Formula & Space group & Functional & Remark & Volume [Å³/atom] & expt. \\
\hline
7M weberite Ca$_{2}$Ta$_{2}$O$_{7}$ & - & RPBE & - & 13.6 & Ca2Ta2O7 (Fd-3m): volume 12.67 Å³/atom (diffraction) \\
CdI2-type CoBr$_{2}$ & - & GGA-PBE & - & 28.6 & - \\
defect chalcopyrite ZnGa2Se4 & I-4 & r2SCAN0 & - & 24.0 & - \\
monoclinic RbAuCl$_{4}$ & C2/c & revTPSS & - & 32.1 & volume 29.33 Å³/atom (diffraction) \\
monoclinic Bi$_{2}$O$_{3}$ & - & vdW-DF3-opt2 & - & 16.5 & volume 16.47 Å³/atom (diffraction) \\
monoclinic AgAuTe$_{4}$ & P2/c & PBEsol, at 300 K with vibrations, on the crystal relaxed again in that & - & 27.2 & volume 27.81 Å³/atom (diffraction) \\
orthorhombic Bi$_{2}$I$_{4}$O$_{13}$ & P2$_{1}$2$_{1}$2$_{1}$ & MS2 & - & 15.8 & volume 15.62 Å³/atom (163 K, diffraction) \\
gray As & - & PBE+D3 & - & 20.9 & volume 21.33 Å³/atom (78 K, diffraction) \\
tetragonal CuFeSe$_{2}$ & P$\bar{4}$2m & optB88-vdW & - & 20.9 & CuFeSe2 (P-42c): volume 21.12 Å³/atom (diffraction) \\
skutterudite IrAs$_{3}$ & - & r2SCANh & - & 19.1 & volume 18.97 Å³/atom (diffraction) \\
SbTeI & C2/m & revPBE & it relaxed far from the starting structure & 53.7 & volume 34.63 Å³/atom (diffraction) \\
3R-ZrCl$_{2}$ & R3m & revTPSS & it relaxed far from the starting structure & 26.9 & volume 21.33 Å³/atom (diffraction) \\
green phase BaY$_{2}$CuO$_{5}$ & - & HSE06+D3 & - & 13.2 & volume 13.67 Å³/atom (diffraction) \\
MgAl2O4 spinel & Fd-3m & PBE0 & - & 9.4 & volume 9.42 Å³/atom (diffraction) \\
monoclinic Na$_{2}$ZnGe$_{2}$S$_{6}$ & Cc & MS2 & - & 23.2 & volume 22.68 Å³/atom (293 K, diffraction) \\
orthorhombic NaBaP$_{3}$O$_{9}$ & P2$_{1}$2$_{1}$2$_{1}$ & r²SCAN & - & 14.1 & volume 14.02 Å³/atom (diffraction) \\